Sr₂IrO₄ (distrontium iridium tetroxide) (P4/mmm, no. 123), -3% biaxial strain in the (100) plane / PBEsol / largest spin moment on one atom 1.264 μB / energy relative to the unstrained cell 28.57 meV/atom / mean in-plane stress, positive in tension -6.550 GPa [observed: unstrained Sr2IrO4 (tetragonal layered perovskite, I41/acd): ordered moment 0.208 μB (single crystal, for Ir, 4 K, single-crystal neutron diffraction)]
BaSrO4 (C2/m), at 12 GPa / GW (G0W0@HSE06) / calculated smallest direct gap 5.055 eV / median energy of the optical transitions 13.14 eV
C₂H₄N₄ (P2₁/c, no. 14) / r2SCAN+rVV10 / mean electron effective mass 1.09 electron masses
AlAsGa₆Sb₆ (R3m, no. 160) / OFR2 / density of states within about 0.4 eV of the Fermi level 0.054 states/eV per atom